DFT results

Pd2LaGe2 (space group I4/mmm, #139), at 2 GPa | PET-MAD-S 1.6 (machine-learned potential) | V/N: 18.9 Å³ per atom
BaSb2 (space group P21/m, #11), +1.2% uniaxial strain along [001] | GGA-PBEsol | V/N: 34.2 Å³ per atom
TiZr2Pb3O9 (space group Amm2, #38), at 4 GPa | GGA-PBE | V/N: 13.8 Å³ per atom
CaCN2 (space group R-3m, #166) | PET-OMAD-S (machine-learned potential) | V/N: 14.3 Å³ per atom [measured: volume = 14.54 Å³/atom (diffraction)]